Calculated properties

Formula	Space group	Functional	Result	measured
kyawthuite (BiSbO4)	C2/c	SCAN	mean atomic volume 13.0 Å3/atom	volume 12.86 Å³/atom (293 K, diffraction)
tetragonal Fe2B	I4/mcm	PBE+D3	heat of formation -0.35 eV/atom	formation enthalpy -66.89 kJ/mol (powder, 298 K)
B27 titanium monosilicide	-	AM05	heat of formation -0.87 eV/atom	formation enthalpy -0.85 eV/atom (orthorhombic)
orthorhombic CaZrO3	Pnma	r2SCANh	cell length a 5.759 Å; b-axis length 7.999 Å; lattice parameter c 5.571 Å	a = 5.761, b = 8.021, c = 5.594 Å (on the paper's own axes)